| Compound | Space group | System | Functional | Remark | Result | experiment |
|---|---|---|---|---|---|---|
| wurtzite gallium mononitride | P63mc, No. 186 | [11-20] axis strained uniaxially by -1.2% | evGW0@r2SCAN | - | computed VBM–CBM gap 3.44 eV | unstrained GaN (2H, P63mc): band gap = 3.39 eV (300 K) |
| KTlI2 | R3m | +4.5% uniaxial strain along [11-20], other dimensions held | r²SCAN | without LO-TO splitting | maximum zone-center phonon frequency (no LO-TO splitting) 100 1/cm | - |
| monoclinic As3SbSn2Zn2 | C2, No. 5 | (001)-plane biaxial strain: -0.8% | PET-MAD-S 1.6 (machine-learned potential) | - | E_strain 1.082 meV atom⁻¹; average in-plane stress (σxx + σyy)/2 (tensile > 0) -0.810 GPa | - |
| tetragonal NiRhY2 | P4/mmm, No. 123 | - | HSE | - | lowest optical phonon frequency at Γ (imaginary shown as negative) 80.77 1/cm | - |
| tetragonal RuTiZr2 | I4/mmm, No. 139 | - | GAM | - | average volume per atom 19.0 A^3/atom | - |
| tetragonal GaO2SY | P4mm, No. 99 | - | r²SCAN | without LO-TO splitting | maximum zone-center phonon frequency (no LO-TO splitting) 571 1/cm | - |
| monoclinic dilithium peroxide (LiO) | C2/m, No. 12 | [010] axis strained uniaxially by -3.6% | r²SCAN | - | cell parameter a 5.722 Å; b 3.352 Å; cell length c 3.887 Å; crystal density 2.211 g/cc; average nearest-neighbor distance ⟨dNN⟩ 1.718 Å; shortest O–neighbor distance in the first coordination shell 1.514 Å | unstrained LiO (P63/mmc): density = 2.36 g/cm³ (given as specific gravity) |
| Rb3RhF6 | R-3 | - | PET-MAD-S 1.6 (machine-learned potential) | - | average volume per atom 18.6 A^3/atom | - |
| cubic barium iron tantalate (Ba2FeTaO6) | Fm-3m, No. 225 | - | GGA-PBEsol | not the ground state | average volume per atom 13.2 A^3/atom | - |
| ZrRu2Sn | Fm-3m | +1% biaxial strain in the (001) plane, other dimensions held | GGA-PBEsol | without LO-TO splitting | maximum zone-center phonon frequency (no LO-TO splitting) 208 1/cm | - |
| La2PtSe | R-3m | - | rev-vdW-DF2 | without LO-TO splitting | maximum zone-center phonon frequency (no LO-TO splitting) 150 1/cm | - |
| TaW2Mo | Immm | at 4 GPa | r²SCAN | - | cell parameter a 3.173 Å; b 4.475 Å; cell length c 9.033 Å; crystal density 16.69 g/cc; average nearest-neighbor distance ⟨dNN⟩ 2.733 Å; shortest Ta–neighbor distance in the first coordination shell 2.743 Å | - |
| half-Heusler TiIrAs | F-43m | at 2 GPa | HSE | - | average volume per atom 16.7 A^3/atom | - |
| MAX-phase niobium gallium carbide | - | (11-20)-plane biaxial strain: +1.2% | r²SCAN | without LO-TO splitting | maximum zone-center phonon frequency (no LO-TO splitting) 635 1/cm | - |
| rhombohedral ordered Sn0.25Si0.75 | R3m, No. 160 | (0001)-plane biaxial strain: -0.8% | r²SCAN | - | E_strain 1.666 meV atom⁻¹; average in-plane stress (σxx + σyy)/2 (tensile > 0) -1.458 GPa | - |
| tetragonal Ag2ClCs3 | P4/mmm, No. 123 | - | r²SCAN | - | orientationally averaged effective hole mass (harmonic average) 0.209 m₀ | - |
| CdMgSe2 | Pmc21 | - | r²SCAN | without LO-TO splitting | maximum zone-center phonon frequency (no LO-TO splitting) 287 1/cm | - |
| tetragonal NiRu2W | P4/mmm, No. 123 | - | SOGGA | - | average volume per atom 13.1 A^3/atom | - |
| triclinic BiTe2 | P-1, No. 2 | - | SCAN+rVV10 | - | formation energy -0.07 eV/atom | - |
| monoclinic AsGa3InN3 | Cm, No. 8 | (010)-plane biaxial strain: +3% | HISS | - | computed VBM–CBM gap 0.00 eV | - |
| tetragonal AgGaMg2Te4 | I-42m, No. 121 | [001] axis strained uniaxially by +1.5% | HSE | without LO-TO splitting | maximum zone-center phonon frequency (no LO-TO splitting) 260 1/cm | - |
| triclinic ordered HgAs0.25P1.75 | P1, No. 1 | - | HSE | - | modulus of rigidity (Hill average) 33.79 GPa; Hill Young's modulus EH 85.69 GPa; maximum zone-centre vibrational frequency of the computational cell 470.2 1/cm; E_mix (ref. HgP2 and HgAs2, both Pna21) 8.235 meV atom⁻¹; νH 0.268; isotropic aggregate VP 4.070 km/s | - |
| orthorhombic O5Pd3Sr2 | Cmmm, No. 65 | - | r²SCAN | - | formation energy -1.50 eV/atom | - |
| tetragonal CaSbSc | P4/nmm, No. 129 | - | AM05+SOC | - | DOS within ~0.2 eV of EF 1.117 states/eV per atom | - |
| tetragonal Mn4Pd3Pt | I4/mmm, No. 139 | [100] axis strained uniaxially by -1.2% | r²SCAN | - | average volume per atom 14.8 A^3/atom | - |
| monoclinic AlInN4Sc2 | C2/m, No. 12 | - | r²SCAN | without LO-TO splitting | maximum zone-center phonon frequency (no LO-TO splitting) 669 1/cm | - |
| triclinic calcium pyrovanadate (Ca2V2O7) | P-1, No. 2 | [010] axis strained uniaxially by +1.5% | PET-OMat-S (machine-learned potential) | - | average volume per atom 14.0 A^3/atom | - |
| tetragonal CdCrSn | P4/nmm, No. 129 | - | LDA | - | DOS within ~0.4 eV of EF 0.629 states/eV per atom; largest single-site spin moment (m_max) 3.610 μ_B | - |
| trigonal AlGa2InP4 | P3m1, No. 156 | at the lattice parameters of InGa2AlAs4 | GGA-PBEsol | - | lowest optical phonon frequency at Γ (imaginary shown as negative) 55.13 1/cm | - |
| tetragonal Bi3O2S3 | I4/mmm, No. 139 | ε = +3% along [100], all other strain components zero | rVV10 | - | lowest optical phonon frequency at Γ (imaginary shown as negative) -59.74 1/cm | - |
| InAlP2 | P3m1 | -2.25% uniaxial strain along [0001] | GGA-PBEsol | - | computed Eg^dir 1.494 eV | In0.5Al0.5P (zincblende random alloy, F-43m): smallest direct gap = 2.6 eV (film, low-temperature optical absorption) |
| fcc gold | - | (111)-plane biaxial strain: +3% | GGA-PBEsol | - | DOS within ~0.2 eV of EF 0.287 states/eV per atom; mean magnitude of the group velocity on the Fermi surface 13.36 10⁵ m/s; orientationally averaged unscreened plasma frequency 8.819 eV; ab-plane unscreened plasma frequency 8.764 eV; Drude ħω_p (c-axis component) 8.927 eV; direction-averaged ρλ 8.544 10⁻¹⁶ Ω m² | unstrained Au (Fm-3m): plasma energy = 8.89 eV (Drude fit to optical data), plasma energy = 9.03 eV, plasma energy = 9 eV (Drude, interband term separate) |